Computed values

optB88-vdW run on In8Te3Se3S2 (P3m1), -2.4% uniaxial strain along [1-100] finished: volume = 32.5 Å³/atom
DFT (LDA) run on Al4AsP2Sb (Pmm2) finished: calculated smallest direct gap = 0.648 eV
DFT-PBEsol run on Al3PAsSb (Cm), +1.5% biaxial strain in the (001) plane finished: volume = 24.4 Å³/atom
DFT-PBEsol run on Mn5O8 (C2/m), -1.2% uniaxial strain parallel to [010] finished: largest spin moment on one atom = 3.904 μB; vs experiment: unstrained Mn5O8 (C2/m): ordered moment = 2.4 μB (for Mn, 9 K, neutron powder diffraction)